{"compound": "GaAgTeSe(110)", "space_group": "No. 9", "system": "outermost layer Ag, subsurface Te and Ag, from the bulk band edges", "method": "HSE06", "ionization energy [eV]": 5.31}
{"compound": "Sn6SiO8", "space_group": "No. 186", "observed": "volume 18.77 Å³/atom (diffraction)", "method": "r2SCAN", "volume [Å³/atom]": 18.3}
{"compound": "molybdic oxide-II", "space_group": "No. 11", "observed": "MoO3 (Pnma): band gap 2.9 eV (direct)", "method": "r2SCAN+rVV10", "calculated band gap [eV]": 2.33}
{"compound": "In3Rb2(110)", "space_group": "No. 139", "system": "outermost layer In, subsurface RbIn, from the bulk band edges", "method": "r2SCAN", "electron affinity [eV]": 2.97}
{"compound": "KTP-type potassium germanyl phosphate", "system": "antimony-on-germanium substitution, Wyck. 4a, frac. coords. 0.13 0.5 0.56", "method": "HSE06", "transition level above valence band (+1/-1) [eV]": 3.95, "transition level below conduction band (+1/-1) [eV]": 1.69}
{"compound": "InGaZnO4 (IGZO)", "space_group": "No. 10", "system": "tin-on-gallium substitution complexed with a tungsten-on-indium substitution, alloy in an ordered configuration", "method": "HSE06", "remark": "Sn_Ga–W_In(+4) can rearrange into a lower defect; Sn_Ga–W_In(+4) may not be converged; W_In(+3) may not be converged", "binding energy (positive if they attract) (Fermi level at the valence band's top) [eV]": -0.76, "binding energy (positive if they attract) (Fermi level at mid-gap) [eV]": -0.76}
{"compound": "Ag6Mo10O33", "space_group": "P-1", "system": "Ag vacancy, site 2i at 0.35 0.01 0.25, in equilibrium with the phases into which the crystal would decompose", "method": "r2SCAN with HSE06 band edges", "remark": "further charges may be stable", "formation energy with Fermi level in mid gap [eV]": 0.67}
{"compound": "AgAu2PS4", "space_group": "I222", "method": "r2SCAN+rVV10", "calculated layer band gap [eV]": 2.17, "calculated layer least direct gap [eV]": 2.18, "calculated layer band gap with spin-orbit coupling [eV]": 2.09}
{"compound": "LT-zirconium molybdate(120)", "system": "outermost layer O, subsurface O, O (out of MoO), half a plane of O, MoO, Mo (out of MoO), Zr and O, from the bulk band edges", "method": "HSE06", "ionization energy [eV]": 9.92}
{"compound": "Al3InAu2Ca2(010)", "space_group": "No. 8", "system": "outermost layer Al3InAu2Ca2, subsurface Al3InAu2Ca2", "method": "r2SCAN", "surface energy [J/m2]": 1.11}
{"compound": "BaSrO4(001)", "space_group": "No. 12", "system": "outermost layer SrO2, subsurface O, from the bulk band edges", "method": "HSE06", "electron affinity [eV]": -0.31}
{"compound": "V1.5Ti0.5O3", "space_group": "No. 15", "system": "randomly substituted solid solution", "method": "r2SCAN+U", "mean sizes of spin moments in atomic spheres (V) [μB]": 1.64}